First-principles data

r2SCAN run on tetragonal Ga2Sc4N (space group I4/mmm) finished: cell volume per atom = 18.7 Å3/atom
PBEsol run on trigonal RuSrTeO6 (space group P312), uniaxial [0001] strain of -1.6% finished: cell volume per atom = 13.9 Å3/atom
HSE12+SOC run on CaZn2Ga3 (space group P6/mmm) finished: cell volume per atom = 19.3 Å3/atom
MS1 run on orthorhombic SnGaZn2Au4La2 (space group C222) finished: cell volume per atom = 21.4 Å3/atom
r2SCAN run on orthorhombic cesium lead bromide finished: cell volume per atom = 38.5 Å3/atom [observed: volume 39.66 Å³/atom (293 K, diffraction)]
HSE06 run on monoclinic Ta2Se3 (space group P2_1/m), +2.4% (100) biaxial strain finished: cell volume per atom = 20.7 Å3/atom
PBEsol run on Rh7Sn (space group Fm-3m) finished: cell volume per atom = 14.1 Å3/atom
r2SCAN+rVV10 run on orthorhombic Zn3Cd2S4Se (space group Imm2) finished: cell volume per atom = 22.1 Å3/atom
r2SCAN run on rhombohedral BiNaSe2 (space group R-3m) finished: cell volume per atom = 26.9 Å3/atom
r2SCAN run on diamond-cubic germanium finished: cell volume per atom = 22.8 Å3/atom [observed: volume 22.63 Å³/atom (diffraction)]
PET-OMat-S (machine-learned potential) run on tetragonal Pd2ZrHf3 (space group P4mm) finished: cell volume per atom = 19.7 Å3/atom
r2SCAN run on orthorhombic Be2Cd2S3Se (space group Amm2) finished: cell volume per atom = 20.1 Å3/atom